| compound | symmetry | method | heat of formation [eV/atom] | observed |
|---|---|---|---|---|
| Fe$_3$Ni$_2$ | P4/mmm, tetragonal | r²SCAN | -0.1 | - |
| cubic zirconium tungstate | P2$_1$3, cubic | HSE | -2.5 | - |
| Nb$_5$Ga$_3$ | I4/mcm, tetragonal | r²SCAN | -0.4 | formation enthalpy = -212 kJ/mol (give or take 0.018, by direct synthesis calorimetry) |
| Sc$_3$InO$_2$ | Pmmn, orthorhombic | r²SCAN | -2.3 | - |